DFT results

With BLYP, we obtain for CdSiP2 chalcopyrite an isotropic shear modulus of 39.1 GPa, an isotropic Young's modulus of 97.3 GPa, an isotropic Poisson's ratio of 0.245, an elastic constant C11 of 104 GPa, an elastic constant C12 of 41.7 GPa and an elastic constant C13 of 47.5 GPa. With DFT-PBE, we obtain for zincblende MgS a volume of 23.1 Å³/atom. Experimentally, MgS (Fm-3m) has a volume of 17.61 Å³/atom (diffraction). With OFR2, we obtain for the chromium carbide Cr23C6 in Fm-3m, no. 225 a net moment of 0.00 μB/atom. With r2SCANh, we obtain for olivine-type BeAl2O4 a bulk modulus of 242 GPa. As measured, it has a bulk modulus of 242 GPa (high-pressure X-ray diffraction).